Calculated properties

1. zinc-blende ZnO, under uniaxial strain of -1.2% in the [001] direction: mBEEF calculated Eg (direct) 1.255 eV [measured: unstrained ZnO (zinc blende, F-43m): band gap 3.27 eV]
2. HfTiO (space group P3m1): DFT-PBEsol E_f -1.8 eV/atom
3. CsCl-type SrTe (space group Pm3̄m): DFT (LDA) (remark: doubtful: it includes the strain energy of another functional's geometry) E − E_rocksalt 213.9 meV/atom
4. Ca3VO4 (space group P2/c): DFT-PBEsol lowest zone-centre optic mode frequency (negative when imaginary) 168.1 cm^-1
5. Y₂BiO₂ (space group I4/mmm), +2.4% biaxial strain parallel to (100): r2SCAN+SOC volume per atom 21 A^3/atom
6. YScInAl (space group P4mm): r2SCAN+D3(BJ)-ATM volume per atom 22 A^3/atom
7. WZ InP, under uniaxial strain of -2.4% in the [112̄0] direction: TASK calculated Eg (direct) 1.766 eV [measured: InP (P63mc): band gap 1.42 eV (nanostructure, 300 K, photoluminescence)]
8. Pd2Ni2GeSi (space group P4mm): DFT-r2SCAN calculated band gap 0.0 eV